Simulation summary

formula, symmetry, case, functional, remark, volume per atom [Å³ per atom], lab value
In₂CaSiO₆, "Cc, #9", -3.6% biaxial strain in the (001) plane, DFT (PBEsol), -, 12.4, -
C₇H₈N₄S, "P2₁, #4", -3% biaxial strain in the (001) plane, rVV10, -, 9.6, "unstrained C7H8N4S (P21): volume = 10.49 Å³/atom (296 K, diffraction)"
C₈H₄N₂Se₂, "P2₁/c, #14", -, HSE06+D3, -, 12.9, -
Ni₂Sc₂O₇, "Fd-3m, #227", -, DFT (PBEsol), -, 9.5, -
TaMoCo, I4mm, -, hybrid DFT (HSE06), doubtful, 15.2, -
ludlockite Fe₄PbAs₁₀O₂₂, -, -0.5% biaxial strain in the (001) plane, r²SCAN+rVV10, not the ground state, 14.6, unstrained Fe4PbAs10O22 (P-1): volume = 15.02 Å³/atom (diffraction)
WNbHf₂C₄, "C2/m, #12", -, DFT (LDA), -, 11.1, -
bismuth-IV, "Cmce, #64", -2% uniaxial strain along [010], HSEsol, -, 30.3, unstrained Bi (R-3m): volume = 35.39 Å³/atom (diffraction)